Computed values

DFT-r2SCAN predicts that ThCuPO in P4/nmm has a volume of 15.7 Å³ per atom.

DFT-PBEsol gives CaPtIn5 in P4/mmm a DOS near EF (about ±0.4 eV) of 0.342 states/eV per atom.

DFT-HSE06 predicts that Br2CaH2O2Pb in #8 has a calculated maximum bandgap in the neighbourhood of the Fermi energy of 4.241 eV and a calculated gap between the highest occupied and lowest unoccupied levels of 4.241 eV.

DFT-PBEsol gives ordered In0.4Ga0.6P0.8As0.2 in #8 an effective mass of electrons of 0.07 m0.

DFT-PBEsol predicts that the (110) face of Al2Ge4Sr3 in #12 (15.8 Å film) (remark: doubtful: the differences between the cells may be largely numerical noise or rounding) has a WF of 3.10 eV.

DFT-HSE06 predicts that the (010) face of ordered Cd0.2Hg0.8Se0.2Te0.8 in #44 (9.1 Å film) has a calculated Eg^dir of 1.327 eV.

SevenNet-0 (machine-learned potential) predicts that Fe3Pt2Si2 in #12 has a formation energy of -0.42 eV atom⁻¹.

PET-MAD-S 1.6 (machine-learned potential) gives GaZr2 in #194 a volume of 19.9 Å³ per atom. Measurements on GaZr2 (I4/mcm) find a volume of 20.39 Å³/atom (diffraction).

PET-OMAD-S (machine-learned potential) predicts that PdSnS in P213 has a formation energy of -0.57 eV atom⁻¹.

DFT-HSE06 gives Cu3Fr3Sb2 in #166 a crystallographic density Dx of 6.106 g/cc, a mean nearest-neighbour (NN) spacing of 3.087 Å, a lattice parameter along the a axis of 6.808 Å, a unit-cell parameter c of 22.42 Å and an average distance d_avg from Cu to the 2 nearest atoms of 2.525 Å.

MS-PBEl gives a neutral Au interstitial in Au9CuIn2 in P4/mmm (24-atom cell, from the pure elements) (remark: doubtful: it includes the strain energy of another functional's geometry) a defect formation energy of 1.96 eV.

DFT-HSE06 gives the point defect Bi(Sr) in NaCl-type OSr (1 in 16) a calculated maximum bandgap in the neighbourhood of the Fermi energy of 3.969 eV and a calculated gap between the highest occupied and lowest unoccupied levels of 0.000 eV. As measured, undoped OSr (Fm-3m) has a band gap of 5.77 eV.

rVV10 predicts that a sheet of ZrSn2Se6 in R-3 (1 layer) has a formation energy of -0.47 eV atom⁻¹.

DFT-HSE06 gives the (001) surface of HfSeTe in F-43m (10.9 Å film) (remark: doubtful: it includes the strain energy of another functional's geometry) an E_surf of 0.39 J/m².

DFT-PBEsol gives the (110) surface of TiMoGe4 in F222 (8.5 Å film) an E_surf of 1.78 J/m².

optPBE-vdW predicts that the (100) surface of NpCuPO in P4/nmm (3.7 Å film) (remark: doubtful: it includes the strain energy of another functional's geometry) has an E_surf of 1.27 J/m².

DFT-r2SCAN predicts that ordered BaLaSb0.75As0.25 in #38 has a formation energy of -1.08 eV atom⁻¹.

DFT-r2SCAN gives the (11-20) surface of Rb2LiAlF6 in P-3m1 (8.8 Å film) an ionization potential of 7.60 eV.

vdW-DF-cx gives the point defect Cu(Si) in B20 CoSi (1 in 16) (remark: doubtful: the moment doesn't fit the electron count, so bands are partly filled on this k-mesh) a total spin magnetic moment of the cell of 2.527 μB and a largest local spin magnetic moment μ_spin of 0.227 μB.

HSE03 predicts that a neutral Zr-on-Al antisite (next to 5 Al, 8 Cu and 1 Zr) in ZrCu7Al5 in Cm (26-atom cell) has a DOS near EF (about ±0.4 eV) of 0.281 states/eV per atom.

r²SCAN+SOC gives the point defect Se(P) in PV3 in #223 (1 in 8) a DOS near EF (about ±0.4 eV) of 0.614 states/eV per atom.

DFT-PBEsol gives the point defect Hg(Ag) in AgAlTe2 in #122 (1 in 8) a calculated gap between the highest occupied and lowest unoccupied levels of 0.000 eV.

PET-MAD-S 1.6+D3(BJ) (machine-learned potential) predicts that ordered Ba1.5Sr1.5TaN3 in #6 has a Voigt–Reuss–Hill shear modulus of 22.66 GPa, a Young's modulus (Voigt–Reuss–Hill average) of 57.40 GPa, a max. Γ phonon freq. (computed cell) of 764.1 cm-1, an isotropic Poisson ratio (VRH) of 0.267, a longitudinal sound speed in the polycrystalline material of 3.402 km s⁻¹ and a speed of sound (shear waves, polycrystal) of 1.919 km s⁻¹.

DFT-PBEsol predicts that Al4LaSc5 in #123 has a formation energy of -0.37 eV atom⁻¹.